First-principles data

hybrid DFT (HSE06) gives Cd5Se4Te (I-4m2) (on the lattice of Hg5Se4Te) a theoretical minimum direct energy gap of 1.255 eV. When CdSe0.8Te0.2 (alloy, P63mc) is measured, the band gap is 1.56 eV (film, optical absorption).

HSE06@PBE predicts that Cd2ZnS3 (Imm2) has a theoretical minimum direct energy gap of 2.163 eV.